With MACE-MPA-0 (machine-learned potential), we obtain for cubic Ba$_4$Bi$_3$ (No. 220) a mean atomic volume of 46.0 Å^3/atom. In experiments on Ba4Bi3 (I-43d), the volume is 41.94 Å³/atom (diffraction).
With r2SCAN, we obtain for hexagonal ordered Ni$_2$Si$_{0.5}$Ge$_{0.5}$ (No. 187) a mean atomic volume of 11.1 Å^3/atom.
Calculations on GeSiO4 (P21/c) with GLLB-SC yield a theoretical band gap E$_g$ of 4.83 eV.
Calculations on GeSi7 (R3) with GFN1-xTB (tight binding) yield a mean atomic volume of 20.5 Å^3/atom.
Calculations on cubic CoFe (No. 221) (under uniaxial strain of -1% in the [111] direction) with rSCAN yield a mean atomic volume of 11.3 Å^3/atom. Experimentally, unstrained CoFe (Pm-3m) has a volume of 11.66 Å³/atom (diffraction).
With optB88-vdW, we obtain for tetragonal PbS$_2$Zn (No. 99) a ΔH$_f$ of -0.52 eV/atom.
Calculations on TaMoCuAl5 (P4/mmm) with rSCAN (remark: doubtful: it includes the strain energy of another functional's geometry) yield a ΔH$_f$ of -0.27 eV/atom.
Calculations on GaAl2BN4 (P3m1) with rev-vdW-DF2 yield a mean atomic volume of 14.1 Å^3/atom.
With RPBE, we obtain for monoclinic ordered In$_{0.5}$Al$_{1.5}$O$_3$ (No. 8) (lattice parameters set to InGa$_3$O$_6$ values) a theoretical band gap E$_g$ of 2.03 eV.
Calculations on cubic CoMo$_2$ (No. 225) with PET-OMat-S (machine-learned potential) yield a ΔH$_f$ of 0.64 eV/atom.
Calculations on IrRhCo8 (P3m1) (-1.5% biaxial strain in the (0001) plane) with PBE yield an out-of-plane strain ε$_⊥$ for the (0001) orientation of 0.886 %.
Calculations on rhombohedral ordered Al$_{0.6}$In$_{0.2}$Ga$_{0.2}$N (No. 160) with SevenNet-l3i5 (machine-learned potential) yield a ΔH$_f$ of -0.60 eV/atom.
With PET-OMat-S (machine-learned potential), we obtain for tetragonal Ba$_2$Cu$_3$LuO$_6$ (No. 123) ((110) in-plane biaxial strain of -2%) an elastic strain energy of 6.914 meV/atom and a direction-averaged in-plane stress σ$_{ip}$ (positive for tension) of -3.858 GPa.
With PBEsol, we obtain for orthorhombic CoFe$_2$Rh (No. 65) a maximum first-shell bond length around rhodium of 2.876 Å.
Calculations on Cd2GeSiO6 (R3) with GW (G0W0 from PBE) yield a theoretical E$_g$ (direct) of 3.796 eV.
Calculations on orthorhombic Ni$_3$Pt (No. 65) (shear strain of +3% between the [010] and [100] directions) with PBE yield a mean nearest-neighbour distance of 2.553 Å, a minimum distance from Pt to its nearest neighbors of 2.553 Å and a maximum first-shell bond length around platinum of 2.641 Å.